Within DFT-PBEsol, SrLa2S2F4 in I4/mmm (biaxially strained by +0.5% in the (001) plane) (remark: without LO-TO splitting) is found to have a highest phonon wavenumber at q = 0 (without LO–TO splitting) of 375 cm^-1.

MnCo2FeN in P4/mmm was studied in DFT-PBEsol, where its volume equals 10.0 Å3/atom.

RbI in P63/mmc was studied in DFT-r2SCAN, where its arithmetic mean of the Voigt and Reuss shear moduli equals 5.05 GPa, its modulus of elasticity (Hill average) equals 13.13 GPa, its energy difference ΔE vs. the rock salt (B1) structure equals 21.06 meV per atom, its Poisson's ratio (Voigt–Reuss–Hill average) equals 0.300 and its polycrystalline longitudinal elastic wave velocity vl equals 2.256 km/s. Measurements on RbI (Fm-3m) find a Poisson's ratio of 0.303 (isotropic average of measured elastic constants) and a longitudinal speed of sound of 2.245 km/s (298 K). Measurements on RbI (NaCl structure, Fm-3m) find a Young's modulus of 13.04 GPa (polycrystal, 298 K, Voigt-Reuss-Hill average of single-crystal constants, from single-crystal elastic constants). Measurements on RbI (rock salt, Fm-3m) find a shear modulus of 5.02 GPa (300 K, Hill average of measured single-crystal constants, ultrasonic pulse).

Within DFT-HSE06, ordered In0.5Al0.5As0.5P0.5 in P-4m2 is found to have a calculated energy gap of 1.78 eV.